- chalcopyrite AgGaSe2: GW (G₀W₀@PBEsol) theoretical energy band gap 0.98 eV [measured: band gap = 1.8 eV (powder, optical band gap)]
- Hf2TiCrN4 in I-4m2, (100) face, 6.6-Å-thick slab: HSE03 theoretical energy band gap 0.00 eV
- Ti4FeZn in P4/mmm: optB86b-vdW theoretical energy band gap 0.00 eV
- Pt5Pd3 in P4/mmm, (110) face, 3.9-Å-thick slab: HSE06 theoretical energy band gap 0.00 eV